Calculated properties

monoclinic O17Sc4Si5Sr (P21/m) | r2SCAN | linear pressure coefficient of Eg 34.0 meV/GPa | calculated hydrostatic deformation potential of the gap (dE_g/dlnV) -4.57 eV | calculated volume deformation potential of the minimum direct band gap -4.28 eV | hydrostatic bulk modulus 135 GPa
monoclinic Ca2O6SbSc (P21/m) | r2SCAN | linear pressure coefficient of Eg 35.5 meV/GPa | calculated hydrostatic deformation potential of the gap (dE_g/dlnV) -5.64 eV | calculated volume deformation potential of the minimum direct band gap -5.81 eV | hydrostatic bulk modulus 159 GPa
orthorhombic Sb2Se3 (Pnma) | r2SCAN+rVV10 | linear pressure coefficient of Eg -88.0 meV/GPa | calculated hydrostatic deformation potential of the gap (dE_g/dlnV) 1.47 eV | calculated volume deformation potential of the minimum direct band gap 1.47 eV | hydrostatic bulk modulus 16.8 GPa [experimental value: pressure slope of the gap = -140 meV/GPa, bulk modulus = 30 GPa (powder, pressure-volume equation of state)]
Aurivillius-phase Bi2CaO9Ta2 (Cmc21) | r2SCAN | linear pressure coefficient of Eg 7.5 meV/GPa | calculated hydrostatic deformation potential of the gap (dE_g/dlnV) -0.61 eV | calculated volume deformation potential of the minimum direct band gap -0.65 eV | hydrostatic bulk modulus 81.6 GPa
triclinic F2OV (P1) | r2SCAN+U | linear pressure coefficient of Eg -50.1 meV/GPa | calculated hydrostatic deformation potential of the gap (dE_g/dlnV) 1.19 eV | calculated volume deformation potential of the minimum direct band gap 0.94 eV | d ln M/d ln V 0.03 | hydrostatic bulk modulus 23.8 GPa
C7H9ClN4O2 (P-1) | r2SCAN+rVV10 | linear pressure coefficient of Eg -82.9 meV/GPa | calculated hydrostatic deformation potential of the gap (dE_g/dlnV) 1.15 eV | calculated volume deformation potential of the minimum direct band gap 1.16 eV | hydrostatic bulk modulus 13.8 GPa
rhombohedral Nb2O6Sn (R3m) | r2SCAN | linear pressure coefficient of Eg -54.7 meV/GPa | calculated hydrostatic deformation potential of the gap (dE_g/dlnV) 3.37 eV | calculated volume deformation potential of the minimum direct band gap 3.17 eV | hydrostatic bulk modulus 61.6 GPa
rhombohedral BiCo3MgO8 (R-3m) | r2SCAN+U | linear pressure coefficient of Eg 32.6 meV/GPa | calculated hydrostatic deformation potential of the gap (dE_g/dlnV) -4.19 eV | calculated volume deformation potential of the minimum direct band gap -5.70 eV | hydrostatic bulk modulus 129 GPa
YBi2O4Br (P4/mmm) | r2SCAN | linear pressure coefficient of Eg -36.7 meV/GPa | calculated hydrostatic deformation potential of the gap (dE_g/dlnV) 2.44 eV | calculated volume deformation potential of the minimum direct band gap 1.71 eV | hydrostatic bulk modulus 66.5 GPa
rhombohedral F6IrY (R-3) | r2SCAN | linear pressure coefficient of Eg 8.2 meV/GPa | calculated hydrostatic deformation potential of the gap (dE_g/dlnV) -0.10 eV | calculated volume deformation potential of the minimum direct band gap -0.72 eV | hydrostatic bulk modulus 12.3 GPa
orthorhombic BiK2MoO8P (Ibca) | r2SCAN | linear pressure coefficient of Eg -35.5 meV/GPa | calculated hydrostatic deformation potential of the gap (dE_g/dlnV) 1.86 eV | hydrostatic bulk modulus 52.3 GPa
tetragonal CaCu2F8Sr (I-4) | r2SCAN | linear pressure coefficient of Eg 31.5 meV/GPa | calculated hydrostatic deformation potential of the gap (dE_g/dlnV) -2.13 eV | calculated volume deformation potential of the minimum direct band gap -3.19 eV | d ln M/d ln V -0.07 | hydrostatic bulk modulus 67.5 GPa
monoclinic CuFeO8P2Rb (P21/c) | r2SCAN+U | linear pressure coefficient of Eg -0.3 meV/GPa | calculated hydrostatic deformation potential of the gap (dE_g/dlnV) 0.02 eV | calculated volume deformation potential of the minimum direct band gap 0.10 eV | d ln M/d ln V 0.03 | hydrostatic bulk modulus 77.8 GPa
InSb2S4F (C2/m) | r2SCAN+rVV10 | linear pressure coefficient of Eg -93.1 meV/GPa | calculated hydrostatic deformation potential of the gap (dE_g/dlnV) 2.30 eV | hydrostatic bulk modulus 24.7 GPa
tetragonal Br2Fe2O5Sr3 (I4/mmm) | r2SCAN+U+rVV10 | linear pressure coefficient of Eg 4.1 meV/GPa | calculated hydrostatic deformation potential of the gap (dE_g/dlnV) -0.17 eV | calculated volume deformation potential of the minimum direct band gap -0.28 eV | d ln M/d ln V 0.02 | hydrostatic bulk modulus 42.0 GPa
tetragonal Te4V (P4/mcc) | r2SCAN+rVV10 | linear pressure coefficient of Eg 42.7 meV/GPa | calculated hydrostatic deformation potential of the gap (dE_g/dlnV) -1.52 eV | calculated volume deformation potential of the minimum direct band gap -0.94 eV | d ln M/d ln V 0.82 | hydrostatic bulk modulus 35.7 GPa
rhombohedral DyOPZn (R-3m) | r2SCAN (remark: 4f levels left out) | linear pressure coefficient of Eg 14.1 meV/GPa | calculated hydrostatic deformation potential of the gap (dE_g/dlnV) -1.57 eV | calculated volume deformation potential of the minimum direct band gap -1.75 eV | hydrostatic bulk modulus 111 GPa
cubic Li3PSe4 (P-43m) | r2SCAN+rVV10 | linear pressure coefficient of Eg -193 meV/GPa | calculated hydrostatic deformation potential of the gap (dE_g/dlnV) 1.90 eV | calculated volume deformation potential of the minimum direct band gap 1.74 eV | hydrostatic bulk modulus 9.8 GPa
tetragonal Ho3N4OP (I4/mcm) | r2SCAN (remark: 4f levels left out) | linear pressure coefficient of Eg 2.8 meV/GPa | calculated hydrostatic deformation potential of the gap (dE_g/dlnV) -0.54 eV | calculated volume deformation potential of the minimum direct band gap -1.61 eV | hydrostatic bulk modulus 195 GPa
hexagonal EuMnOS (P63mc) | r2SCAN | linear pressure coefficient of Eg -11.0 meV/GPa | calculated hydrostatic deformation potential of the gap (dE_g/dlnV) 0.73 eV | calculated volume deformation potential of the minimum direct band gap 0.61 eV | d ln M/d ln V 0.16 | hydrostatic bulk modulus 66.4 GPa
orthorhombic Na4Cr2O8·3H2O (Fdd2) | r2SCAN | linear pressure coefficient of Eg -6.0 meV/GPa | calculated hydrostatic deformation potential of the gap (dE_g/dlnV) 0.21 eV | calculated volume deformation potential of the minimum direct band gap 0.05 eV | hydrostatic bulk modulus 34.3 GPa
monoclinic F6InPt (C2/m) | r2SCAN+rVV10 | linear pressure coefficient of Eg -9.3 meV/GPa | calculated hydrostatic deformation potential of the gap (dE_g/dlnV) 0.34 eV | calculated volume deformation potential of the minimum direct band gap 1.94 eV | d ln M/d ln V 0.00 | hydrostatic bulk modulus 36.5 GPa
hexagonal Rb2S2 (P-62m) | r2SCAN+rVV10 | linear pressure coefficient of Eg 31.2 meV/GPa | calculated hydrostatic deformation potential of the gap (dE_g/dlnV) -0.59 eV | calculated volume deformation potential of the minimum direct band gap -1.08 eV | hydrostatic bulk modulus 18.9 GPa
cubic O4Pd3Tl (Fm-3m) | r2SCAN | linear pressure coefficient of Eg 17.0 meV/GPa | calculated hydrostatic deformation potential of the gap (dE_g/dlnV) -2.74 eV | calculated volume deformation potential of the minimum direct band gap -1.99 eV | hydrostatic bulk modulus 161 GPa